When ilmenite-type ZnMnO₃ is calculated with r²SCAN+U, the maximum local moment m_max is 2.65 Bohr magnetons, the spontaneous magnetization is 0.72 T and the magnetic energy difference ΔE = E_other − E_FM (lowest-energy other order) is 5 meV per magnetic atom.
We ran r²SCAN on monoclinic NaP₄N₇ [C2/c] and found that its V/N is 11.0 Å3/atom.
When KF (Fm-3m) is measured, the volume is 19.11 Å³/atom (diffraction). When B1 KF is calculated with r²SCAN, the V/N is 18.8 Å3/atom.
When the (001) surface of Gd2PtGe2 [C2/m] is calculated with r²SCAN, the work function φ is 3.39 eV.